DFT results

formula  space group  case  functional  remark  result  lab value
calcite-type ZnCO3  -  -  PET-OMAD-S (machine-learned potential)  -  bulk modulus B0 127 GPa  bulk modulus 124 GPa (compression equation of state)
beta-tin Si  -  -  DFT-PBEsol  -  calculated E_gap 0.0 eV  Si (phase not stated): band gap 1.1 eV (indirect, bulk)
rock salt NaH  -  pressurized to 6 GPa  DFT-PBE  without LO-TO splitting  highest phonon wavenumber at q = 0 (without LO–TO splitting) 684 1/cm  NaH (Fm-3m) at ambient pressure: highest zone-centre phonon 500.3 cm⁻¹ (powder, zone-centre TO phonon)
B3 BeS  -  -  PET-OMAD-S (machine-learned potential)  -  VRH Poisson's ratio 0.224; speed of sound (longitudinal, polycrystalline) 8.550 km/s; vt (polycrystal) 5.098 km/s; Debye temperature derived from elastic moduli 694.3 K  -
SnPb2S2Se  #164  -  DFT-PBEsol  -  Voigt–Reuss–Hill shear modulus 32.28 GPa; E_VRH 81.61 GPa; elastic modulus C11 98.62 GPa; elastic modulus C12 29.66 GPa; elastic modulus C13 44.87 GPa; elastic modulus C33 83.04 GPa  -
GaB2N2P  #156  -  DFT-r2SCAN  -  conduction-band effective mass 0.41 m_0  -
wurtzite ZnS  #186  biaxially strained by -2% in the (11-20) plane  PET-OMat-S+D3(BJ) (machine-learned potential)  -  cell volume per atom 19 Å³/atom  unstrained ZnS (P63mc): volume 19.81 Å³/atom (diffraction)
CuPt  #187  -  PET-OMAD-S (machine-learned potential)  -  formation energy per atom -0.1 eV/atom  -
MgCd2S3  #119  -  HSE06@PBE  -  calculated direct gap Eg,dir 2.693 eV  -
PtRuTa2  #139  -  AM05  -  D(E) averaged from about 0.2 eV below to about 0.2 eV above EF 0.656 states/eV per atom; Fermi-surface average of vF 5.740 10⁵ m/s  -
TiSiC2  P-4m2  -1.6% biaxial strain in the (110) plane  PBEsol on HSE06 bands + spin-orbit coupling  doubtful  one-third of the trace of the hole mobility tensor at 300 K 140.6 cm²/(V s); μh,⊥ (⊥ to strained plane, T = 300 K) 121.2 cm²/(V s)  -
zinc blende BP  #216  biaxially strained by +1.5% in the (110) plane  DFT-PBE  -  cell volume per atom 12 Å³/atom  unstrained BP (F-43m): volume 11.68 Å³/atom (diffraction)